First-principles data

When CoCd2O3 [Cc] is calculated with HSE06 (remark: not the ground state), the net spin moment is 0.5 μ_B/atom.
When Mn3Al intermetallic [No. 225] is calculated with r2SCAN+rVV10 (remark: not the ground state), the net spin moment is 2.6 μ_B/atom.
We ran PBEsol on the yttrium aluminum chromium nitride Y6AlCr2N3 [No. 12] (remark: not the ground state) and found that its net spin moment is 0.7 μ_B/atom.
When D019 MoCo3 is calculated with PBEsol, the net spin moment is 0.2 μ_B/atom.
We ran PBEsol on the tin iridium fluoride SnIrF6 [No. 148] (keeping the PbIrF6 lattice) and found that its net spin moment is 0.1 μ_B/atom.
We ran PBEsol on RhNiHg2 intermetallic [No. 123] (keeping the RhNiZn2 lattice) and found that its net spin moment is 0.0 μ_B/atom.
We ran HSE06 on NdOF [P4/nmm] and found that its net spin moment is 1.0 μ_B/atom.
When Ru2Ag intermetallic [No. 187] is calculated with PBEsol, the net spin moment is 0.1 μ_B/atom.
We ran HSE06 on HfTi2Cu3 intermetallic [No. 164] (keeping the HfTi2Zn3 lattice) and found that its net spin moment is 0.5 μ_B/atom.
When chromium silicon telluride [No. 148] (+2.4% strain applied along the [1-100] axis) is calculated with r2SCAN+D3(BJ), the net spin moment is 0.6 μ_B/atom. As measured, unstrained CrSiTe3 (R-3) has a saturation moment per atom of 0.56 μB (single crystal, 2 K, vibrating sample magnetometry).
When the manganese platinum fluoride MnPtF6 [No. 148] is calculated with LDA, the net spin moment is 0.0 μ_B/atom.
We ran PBE0 on nickel gallium sulfide [No. 12] (-3% strain applied along the [010] axis) and found that its net spin moment is 0.0 μ_B/atom.
When CuAl2-type iron digermanide is calculated with rMGGAC, the net spin moment is 0.6 μ_B/atom.
We ran PBEsol+SOC on DyAg3Ga2 [P6/mmm] and found that its net spin moment is 0.8 μ_B/atom.
When the barium calcium ruthenium selenide Ba2CaRuSe6 [No. 87] is calculated with r²SCAN, the net spin moment is 0.0 μ_B/atom.
When CaFeOTe [P21/m] is calculated with PBE0, the net spin moment is 0.0 μ_B/atom.